First-principles data

crystal  symmetry  case  experimental value  theory  remark  result
monoclinic SnSiGe₂  Cm, #8  -  -  DFT-PBEsol  -  average volume per atom 24.5 A^3/atom
monoclinic Mn₃CoB₄  Pm, #6  -  -  SevenNet-0 (machine-learned potential)  -  aggregate shear-wave velocity V_S 3.300 km/s; Debye temperature from elastic constants 549.0 K
delta-titanium(III) nitride(110) surface  -  7.5 Å thick  -  DFT-PBEsol  doubtful: it includes the strain energy of another functional's geometry  γ_surf 3.14 J m⁻²
rhombohedral Ga₅AsSb₄  R3m, #160  -  -  DFT-PBEsol  -  unit-cell edge length a 4.262 Å; unit-cell edge length c 52.16 Å
Ga5PAs4  R3m  (11-20) surface, 7.9 Å film  -  DFT-PBEsol  -  ⟨d_NN⟩ 2.404 Å; distance between the top and bottom atomic planes of the slab 6.570 Å; shortest interatomic distance 2.322 Å
monoclinic CaYAgGe(100) surface  C2/m, #12  11.0 Å thick  -  rev-vdW-DF2  -  DOS near E_F (about ±0.2 eV) 0.631 states/eV per atom
trigonal Ga₄Se₃S  P3m1, #156  point defect Te_Se (site 2 of 3), substituted fraction x = 1/12  -  PET-OMat-S+D3(BJ) (machine-learned potential)  -  substitution energy E_sub 0.68 eV
ZrPtSe₂Te₂  -  point defect Bi_Te (next to 2 Pt and 1 Zr) in a sheet, 8.33% Bi doping  -  DFT-PBE  -  DOS near E_F (about ±0.4 eV) 0.222 states/eV per atom
cubic Laves phase SrPd2  Fd-3m  neutral Sr vacancy, 24-atom cell  -  DFT (LDA)  -  DOS near E_F (about ±0.4 eV) 0.462 states/eV per atom
rhombohedral cadmium dichloride  R3̄m, #166  isolated sheet, 1-layer  -  PBE+D3(BJ)  -  cleavage energy 0.19 J m⁻²
rhombohedral GaAl₃O₆  R3, #146  neutral point defect V_Al (site 1 of 3), supercell size: 40 atoms  GaAl3O6 (alloy, R-3c): band gap = 7.88 eV (film, XPS energy-loss onset)  DFT-PBEsol  -  computed largest energy gap near the Fermi level 4.423 eV; computed electronic gap between occupied and empty levels 0.000 eV
monoclinic Sn₄S₅Se₃  Cm, #8  neutral point defect S_Se (site 2 of 2), supercell size: 24 atoms  -  DFT-PBEsol  -  average nearest-neighbor outward relaxation at the defect site -0.012 Å; largest displacement magnitude among host-lattice atoms 0.025 Å
rhombohedral Ge₂BiSbS₅  R3m, #160  neutral point defect Sb_Bi, supercell size: 36 atoms  -  rev-vdW-DF2  -  average nearest-neighbor outward relaxation at the defect site -0.045 Å; largest displacement magnitude among host-lattice atoms 0.155 Å
hexagonal TaNbCP(112̄0) surface  P6̄m2, #187  4.0 Å thick  -  DFT-PBEsol  -  computed E_g 0.00 eV
Hf₂ZrSe₅Te  -  neutral point defect Te_Se (site 3 of 5) in a sheet, 27 atoms per supercell, pure elements as reference  -  DFT-PBEsol  -  defect formation enthalpy ΔH_f 0.79 eV
monoclinic H₄FeMnO₄  P2/m, #10  -  -  r²SCAN+rVV10  not the ground state  largest atomic spin magnetic moment 4.275 μ_B
orthorhombic barium carbonate  Pnma, #62  -  -  HSE06@PBE  -  computed E_g 6.38 eV
orthorhombic WMoTe₄  Pmn2₁, #31  -  -  PBE+D3(BJ)  -  E_form -0.17 eV/atom
SnSiGe2O8  P-1  -  -  DFT-PBE  -  m_e* 0.24 mₑ
monoclinic GeSn₂N₄  P2₁/m, #11  -  -  hybrid DFT (HSE06)  -  computed E_g 1.87 eV
tetragonal RuCuAl₄(101) surface  P4/mmm, #123  6.7 Å thick  -  SevenNet-0 (machine-learned potential)  -  γ_surf 1.07 J m⁻²
GaAlO3  -  Sn substituting for Ga in a sheet, 1 in 7  -  hybrid DFT (HSE06)  doubtful  EA 7.19 eV
CdSnSb2  R3m  -  -  PET-OMat-S (machine-learned potential)  -  E_form 0.01 eV/atom
rhombohedral GeSi₃  R3̄, #148  -  -  DFT-PBE  -  unit-cell edge length a 9.571 Å; unit-cell edge length c 5.836 Å; crystallographic density D_x 3.376 g/cc; ⟨d_NN⟩ 2.371 Å; average distance from Ge to its 4 nearest neighbors 2.469 Å
alpha-TiNI  Pmmn  Se substituting for I, 1 in 8  -  PBE+D3(BJ)  -  unit-cell edge length a 3.420 Å; lattice parameter b 3.960 Å; unit-cell edge length c 8.917 Å; average distance from the impurity site to the 2 nearest atoms 2.532 Å; relative variation of the volume per atom -1.448 %
rhombohedral CuAl₃(112̄0) surface  R3̄m, #166  4.3 Å thick  -  DFT-PBE  -  DOS near E_F (about ±0.2 eV) 0.408 states/eV per atom
cubic PdIn  Pm3̄m, #221  point defect Ag_In, substituted fraction x = 1/16  -  MACE-MPA-0 (machine-learned potential)  -  substitution energy E_sub 0.25 eV
trigonal In₄Te₂SeS  P3m1, #156  point defect Br_Se, substituted fraction x = 1/4  -  PBE0  doubtful  total magnetization of the cell 0.000 μ_B; largest atomic spin magnetic moment 0.000 μ_B
orthorhombic SnHfO₄  Cmmm, #65  -  -  MACE-MPA-0 (machine-learned potential)  -  average volume per atom 12.7 A^3/atom
2H β-gallium monoselenide  -  -  band gap = 1.98 eV (295 K, optical absorption)  hybrid DFT (HSE06)  -  computed E_g 1.66 eV
tetragonal Zr₂Fe  -  neutral point defect V_Fe, supercell size: 24 atoms  -  DFT-PBEsol  -  average nearest-neighbor outward relaxation at the defect site 0.020 Å; largest displacement magnitude among host-lattice atoms 0.034 Å
fergusonite lanthanum orthoniobate(010) surface  -  11.4 Å thick  -  PET-MAD-S 1.6+D3(BJ) (machine-learned potential)  -  γ_surf 1.18 J m⁻²